According to r²SCAN, Pt2Ge3 (Pnma, #62) has a density of 11.47 g/cc, a formation energy ΔEcp relative to the most competing phases of -26 meV atom⁻¹, an atomisation energy per atom of 5.00 eV per atom and a N(EF) of 0.21 per eV per atom.
When Ga2Se3 (phase not stated) is measured, the cohesive energy is 3.37 eV per atom (heats of formation). At the r2SCAN+rVV10 level, monoclinic gallium(III) selenide shows a density of 5.07 g/cc, a formation energy ΔEcp relative to the most competing phases of -24 meV atom⁻¹ and an atomisation energy per atom of 3.51 eV per atom.
At the r²SCAN level, ZrCuKSe3 (Cmcm, #63) shows a G of 23 GPa and an elastic modulus of 57 GPa.
When MnGeO3 (orthopyroxene, Pbca) is measured, the density is 4.777 g/cm³ (calculated from lattice constants, X-ray diffraction). According to r2SCAN+rVV10, ilmenite-type manganese metagermanate has a density of 5.65 g/cc, a formation energy ΔEcp relative to the most competing phases of -11 meV atom⁻¹ and an atomisation energy per atom of 5.17 eV per atom.
At the r2SCAN+U level, VCu8Sr7O16 (Imm2, #44) shows a G of 52 GPa and an elastic modulus of 136 GPa.
According to a search for surface states (r2SCAN), Sn6GeO8 (F-43m, #216) (remark: a learned potential puts a cut that couldn't be used 0.30 J/m² lower) has a calculated band gap narrowing due to unoccupied surface states of 0.04 eV, a calculated extent of occupied surface states into the band gap of 0.04 eV and a calculated portion of the bandgap spanned by surface states of 0.08 eV.
When Li3TaO4 (C2/c) is measured, the smallest direct gap is 4.85 eV (diffuse reflectance). At the HSE level, beta-lithium orthotantalate (C2/c, #15) shows a calculated VBM–CBM gap of 6.30 eV.
At the r²SCAN level, SrCa3O4 (Pm-3m) shows a density of 3.84 g/cc, a formation energy ΔEcp relative to the most competing phases of 45 meV atom⁻¹ and an atomisation energy per atom of 5.54 eV per atom.
At the r²SCAN level, ZrMnSb (P4/nmm) shows a net magnetic moment μ of 0.00 μB per atom.
According to r²SCAN, the (10-1) surface of ZrGe11N16 (Pm) (remark: may be polar) has a surface energy σ of 1.84 J m-2.
At the r2SCAN+rVV10 level, NbCrSe5 (P21/m, #11) shows a volume of 21.6 Å³/atom.
According to r²SCAN, Gd3B2O6F3 (C2/c, #15) (remark: the magnetic order is undecided) has a maximum local moment m_max of 6.89 μ_B, a magnetization of 0.50 T and a magnetic energy difference ΔE = E_other − EFM (lowest-energy other order) of 0.0 meV per magnetic atom.
At the r²SCAN level, a neutral vacant Ga site in Ga2Ca4N (I41/amd, #141) shows a change in total supercell magnetisation on introducing a vacancy of 0.00 μ_B.
According to HSE, Ni8Zn7CuO16 (C2/m, #12) has a density of 6.86 g/cc and a formation energy ΔEcp relative to the most competing phases of 79 meV atom⁻¹.
At the r²SCAN level, Cs2PbO2 (P-1) shows a net magnetic moment μ of 0.00 μB per atom.
At the r²SCAN level, Ag8Na3Rb (P3m1, #156) shows a volume of 22.1 Å³/atom.